Calculated properties

Within HSE06 hybrid DFT, Sn(S) in Cu3AsS4 (space group I-42m, No. 121) (1 out of 16) is found to have a density of electronic states g(E) within roughly 0.4 eV on either side of the Fermi level of 0.136 states/eV per atom.
MgB2C2 (space group Pnnm) was studied in PBEsol+D3(BJ), where its theoretical energy band gap equals 1.25 eV.
Ga(Zn) in ZnCd3S3Te (space group P3m1, No. 156) (1 out of 4) was studied in r2SCAN meta-GGA (remark: doubtful: the moment doesn't fit the electron count, so bands are partly filled on this k-mesh), where its total spin magnetic moment of the cell equals 0.778 Bohr magnetons and its highest spin moment of any atom equals 0.206 Bohr magnetons.
Within r2SCAN meta-GGA, the (11-20) surface of ZrNiAuAl (space group P-3m1) (10.6 Å film) is found to have a theoretical energy band gap of 0.00 eV.
The (101) surface of SrRh2Sn2 (space group I4/mmm) (12.3 Å film) was studied in r2SCAN meta-GGA, where its density of electronic states g(E) within roughly 0.2 eV on either side of the Fermi level equals 0.618 states/eV per atom.
Within HSE12, a (110)-oriented Ni4Pd3Co2 surface (space group C2/m, No. 12) (10.2 Å thick layer) is found to have a workfunction of 4.27 eV.
NbBa2Li3N4 (space group C2/c, No. 15) was studied in HSE06 hybrid DFT, where its lattice parameter a equals 11.21 angstrom, its lattice constant b equals 5.643 angstrom, its unit cell dimension c equals 11.02 angstrom, its density equals 4.833 g cm⁻³, its average nearest-neighbor distance equals 2.145 angstrom and its β (conventional cell) equals 118.8 °. In the lab, it shows a = 11.296, b = 5.673, c = 11.347 Å (single crystal, 296 K, single-crystal X-ray diffraction, on the paper's own axes).
Cu2Na2Rb2SbP (space group Pm, No. 6) was studied in DFT (PBEsol), where its ΘD (elastic) equals 180.2 K.
Nb substituting for V (12-fold site) in V5Sb4 (space group I4/m) (1 in 15) was studied in r2SCAN+SOC, where its density of electronic states g(E) within roughly 0.4 eV on either side of the Fermi level equals 0.692 states/eV per atom.
A 2D slab of CdI2 (space group P-3m1, No. 164) (4 monolayers) was studied in HSE06+D3, where its theoretical energy band gap equals 3.33 eV. As measured, bulk CdI2 (phase not stated) has a band gap of 3.1 eV (bulk).
Within r2SCAN meta-GGA, the (100) surface of RuPS (space group P21/c) (5.3 Å film) is found to have a valence band maximum below the vacuum level of 4.99 eV.
V3CaO8 (space group C2/m, No. 12) was studied in r2SCAN meta-GGA, where its density of electronic states g(E) within roughly 0.4 eV on either side of the Fermi level equals 0.133 states/eV per atom, its spin polarisation of the electronic states near the Fermi level equals 98.02 % and its highest spin moment of any atom equals 0.794 Bohr magnetons.
A 2D slab of Sn2ZrS6 (space group P-31m, No. 162) (1-layer-thick film) was studied in DFT-LDA, where its me* equals 0.34 m_e.
The (110) surface of HfAuAg (space group P4/mmm) (5.0 Å film) was studied in MACE-MPA-0 (machine-learned potential), where its γ_surf equals 1.02 J m-2.
A 2D slab of Sb2SeTe2 (space group P2/m, No. 10) (2 monolayers) was studied in HSE06+D3, where its conduction band minimum below the vacuum level equals 4.44 eV.
Sc substituting for Zr in ZrGaAl2 (space group P4/mmm) (1 in 8) was studied in SevenNet-l3i5 (machine-learned potential), where its ΔE_sub equals -0.16 eV.
Within BEEF-vdW, Pt(Ni) (site 1 of 2) in Ni3Ti (space group C2/m, No. 12) (1 out of 27) (remark: doubtful: the average over energy may be far from the value at the Fermi level itself, and can even change the other way) is found to have a density of electronic states g(E) within roughly 0.4 eV on either side of the Fermi level of 0.374 states/eV per atom.
Within r2SCAN+D3(BJ), As(S) (site 3 of 4) in NbS2 (space group P-6m2, No. 187) (1 out of 24) is found to have a ΔE_sub of 2.09 eV.
PbSi2Ge2O9 (space group Ama2, No. 40) was studied in DFT (PBEsol) (remark: doubtful: the cell and its end members may not have kept one structure), where its excess enthalpy over a mechanical mixture of P-6c2 PbSi4O9 and P-6c2 PbGe4O9 equals 18.73 meV atom⁻¹.
MgCa2O3 (space group P-3m1, No. 164) was studied in DFT (PBEsol), where its average volume per atom equals 12.1 Å³/atom.
Within DFT (PBEsol), FeLiCl4 (space group I-4, No. 82) is found to have a me* of 5.03 m_e.
Bi(Pd) in In7Pd3 (space group Im-3m, No. 229) (1 out of 12) was studied in HSE06 hybrid DFT, where its density of electronic states g(E) within roughly 0.4 eV on either side of the Fermi level equals 0.247 states/eV per atom.
Within DFT (PBEsol), the (001) surface of BaWN3 (space group C2/m) (12.4 Å film) is found to have a γ_surf of 1.03 J m-2.
Within r2SCAN meta-GGA, Bi(Zn) (site 2 of 2) in Zn3Hg4CdTe8 (space group Cmm2, No. 35) (1 out of 6) is found to have a lattice parameter a of 9.250 angstrom, a lattice constant b of 9.273 angstrom, a unit cell dimension c of 12.66 angstrom, an avg. dopant–NN distance (4 neighbors) of 3.037 angstrom and a relative change in volume per atom of 3.581 %.
bixbyite In2O3 (space group Ia-3) was studied in vdW-DF2 (remark: doubtful: it includes the strain energy of another functional's geometry), where its formation energy per atom equals -1.70 eV atom⁻¹. In the lab, it shows a formation enthalpy of -925.79 kJ/mol (cubic, 298.15 K).
RuLaBa2O6 (space group R-3, No. 148) was studied in DFT-LDA (remark: not the ground state; doubtful: the moment doesn't fit the electron count, so bands are partly filled on this k-mesh), where its highest spin moment of any atom equals 1.831 Bohr magnetons. Experimentally, RuLaBa2O6 (P-1) has an ordered moment of 1.96 μB (powder, for Ru, neutron diffraction).
The (110) surface of Ba2Pt3 (space group Cmce) (7.3 Å film) was studied in r2SCAN meta-GGA, where its average nearest-neighbor distance equals 2.792 angstrom, its film thickness (nucleus to nucleus) equals 6.646 angstrom and its shortest interatomic distance d_min equals 2.596 angstrom.
SnZnCs2TeSe3 (space group Cm, No. 8) was studied in GAM, where its theoretical energy band gap equals 1.53 eV.
Within HSE06 hybrid DFT, Cd2Zn3S5 (space group Cm) is found to have a theoretical energy band gap of 2.63 eV.
a (0001)-oriented BiF3 surface (space group P-3c1, No. 165) (3.6 Å thick layer) was studied in HSE06 hybrid DFT, where its theoretical Eg^dir equals 5.087 eV.
Within r2SCAN meta-GGA, a (010)-oriented AlGaS3 surface (space group Pnma, No. 62) (5.3 Å thick layer) is found to have a valence band maximum below the vacuum level of 6.67 eV.
Within r2SCAN meta-GGA, Hg substituting for Al in RuAl2 (space group I4/mmm) (1 in 18) (remark: doubtful) is found to have a ΔE_sub of 2.55 eV.